D022 Pt<sub>3</sub>V [I4/mmm], ε_[110] = -0.75%, uniaxial | MEAM (force field) | softest optical mode frequency at q = 0 (negative if unstable) 126.6 cm⁻¹
SrPbSe2 [R-3m] | optB88-vdW | calculated energy gap 1.60 eV
PtTa<sub>7</sub> [I4/mmm], ε_[100] = -1%, uniaxial | r²SCAN | c-axis lattice parameter 13.21 Å | crystallographic density D<sub>x</sub> 17.39 g cm⁻³ | average distance from each atom to its closest neighbor 2.801 Å | shortest Pt–neighbor distance in the first coordination shell 2.820 Å | first-shell Pt bond distance (max.) 2.842 Å | average transverse strain 0.350 %
Cd<sub>3</sub>As<sub>2</sub>O<sub>8</sub> [P-1] | MACE-MPA-0 (machine-learned potential) (remark: without LO-TO splitting) | top zone-centre optical mode 788 cm⁻¹
ordered Cd<sub>0.2</sub>Hg<sub>0.2</sub>Zn<sub>0.6</sub>Te [R3m] | HSE06 | calculated energy gap 1.21 eV
Zr<sub>3</sub>S<sub>2</sub>Se<sub>4</sub> [P-3m1] | r2SCAN+rVV10 | average volume per atom 24.7 Å³/atom
AuHfTi [P4/nmm] | HSE06 | average DOS within approximately ±0.2 eV of the Fermi level 0.578 states/eV per atom
CuNi<sub>2</sub> [P-3m1] | HSE06 | average DOS within approximately ±0.4 eV of the Fermi level 0.504 states/eV per atom | degree of spin polarisation around E<sub>F</sub> -51.41 % | highest spin moment of any atom 0.919 Bohr magnetons
BiRh<sub>4</sub>Mn<sub>4</sub>Sb<sub>3</sub> [P-43m] | SevenNet-l3i5 (machine-learned potential) | enthalpy of formation -0.24 eV atom⁻¹
TaTiS<sub>3</sub>Se [P3m1] | rVV10 | average DOS within approximately ±0.2 eV of the Fermi level 0.448 states/eV per atom | modulus of rigidity (Hill average) 26.99 GPa | Young's modulus (Voigt–Reuss–Hill average) 67.24 GPa | C<sub>11</sub> 135.8 GPa | C<sub>12</sub> 32.97 GPa | C<sub>13</sub> 14.94 GPa
Ba2Ir2Zn [Immm] | TM | average DOS within approximately ±0.2 eV of the Fermi level 0.771 states/eV per atom
SnPbGe3Si3 [Pm] | SevenNet-0 (machine-learned potential) (remark: without LO-TO splitting) | top zone-centre optical mode 338 cm⁻¹
SnSr<sub>3</sub>Se<sub>4</sub> [Cmmm] | GGA-PBEsol | polycrystalline transverse sound velocity 2.366 km/s | Debye characteristic temperature from elastic data 254.1 K
GaZr<sub>2</sub>Sb<sub>3</sub> [P-4m2] | HSE06 | calculated energy gap 0.00 eV
Ti<sub>2</sub>YN<sub>3</sub> [I4/mmm], 3 GPa | HSE06 | average volume per atom 11.0 Å³/atom
NbZrPb<sub>2</sub>O<sub>6</sub> [R3m] | SevenNet-l3i5 (machine-learned potential) | average volume per atom 14.6 Å³/atom
In<sub>3</sub>AuAs<sub>2</sub>Te<sub>2</sub> [P-4m2] | PET-OMat-S (machine-learned potential) (remark: without LO-TO splitting) | top zone-centre optical mode 197 cm⁻¹
TaTiSn2C4 [P3m1] | HSE06 | average volume per atom 14.7 Å³/atom
GaAl2N3 [P4/nmm] | r²SCAN | a 2.898 Å | c-axis lattice parameter 12.34 Å | crystallographic density D<sub>x</sub> 5.312 g cm⁻³ | average distance from each atom to its closest neighbor 2.014 Å | shortest N–neighbor distance in the first coordination shell 1.993 Å | first-shell N bond distance (max.) 2.176 Å
LaIn [Imma] | AM05 | average DOS within approximately ±0.2 eV of the Fermi level 0.546 states/eV per atom | ⟨v<sub>F</sub>⟩ 4.581 10⁵ m/s
NdCsS<sub>2</sub> [R-3m] | r²SCAN | enthalpy of formation -2.14 eV atom⁻¹
Zn<sub>6</sub>Te<sub>5</sub>S [Cm], under biaxial strain of -1% in the (001) plane | PET-MAD-S 1.6+D3(BJ) (machine-learned potential) | strain energy E<sub>s</sub> 1.747 meV per atom | direction-averaged in-plane stress σ<sub>ip</sub> (positive for tension) -1.082 GPa
BiSbO<sub>4</sub> [Cm] | r2SCAN+D3(BJ) | softest optical mode frequency at q = 0 (negative if unstable) 104.3 cm⁻¹ | one-third of the trace of the high-frequency dielectric tensor 4.414 | directionally averaged long-wavelength refractive index 2.101
AlGaBSbP<sub>2</sub> [C2] | evGW@r2SCAN | calculated energy gap 1.01 eV
2H-NbS<sub>2</sub>, under biaxial strain of +2.4% in the (0001) plane | HSE06+D3(BJ) (remark: without LO-TO splitting) | top zone-centre optical mode 415 cm⁻¹ [observed: unstrained NbS2 (3-layer polytype, R3m): highest zone-centre phonon = 450 cm⁻¹ (Raman spectroscopy)]
In2SnS5 [P1] | GGA-PBEsol | polycrystalline transverse sound velocity 1.665 km/s | Debye characteristic temperature from elastic data 179.1 K
MgBa<sub>2</sub>F<sub>6</sub> [I4/mmm], under biaxial strain of +1.5% in the (001) plane | r²SCAN (remark: without LO-TO splitting) | top zone-centre optical mode 570 cm⁻¹
Cu<sub>3</sub>Mg<sub>2</sub>P [R-3m] | HSE06 (remark: without LO-TO splitting) | top zone-centre optical mode 322 cm⁻¹
GaInAlAsP<sub>2</sub> [C222<sub>1</sub>] | DD-r2SCANH+SOC | calculated energy gap 2.18 eV
AlCoTi [I4mm] | MACE-MPA-0 (machine-learned potential) | softest optical mode frequency at q = 0 (negative if unstable) 143.2 cm⁻¹
SnNbZr [I4/mmm], under biaxial strain of +1% in the (110) plane | MS0 | average DOS within approximately ±0.2 eV of the Fermi level 0.543 states/eV per atom | strain energy E<sub>s</sub> 3.849 meV per atom | direction-averaged in-plane stress σ<sub>ip</sub> (positive for tension) 3.147 GPa
Ag<sub>3</sub>Co<sub>2</sub>Ti<sub>3</sub> [P-62m], with the lattice vectors of Ti<sub>3</sub>Co<sub>2</sub>Cu<sub>3</sub> | r²SCAN (remark: without LO-TO splitting) | top zone-centre optical mode 314 cm⁻¹